Calculated properties

[r²SCAN] ZrNbAs [P4/nmm]: ρλ product along [001] = 17.35 10⁻¹⁶ Ω m²
[r2SCAN+D3(BJ)] CaF2 [Fm-3m], +3% biaxial strain in the (110) plane, other dimensions held: calculated direct gap E_g,dir = 7.942 eV [observed: unstrained CaF2 (Fm-3m): smallest direct gap 12.1 eV (far-UV reflectance)]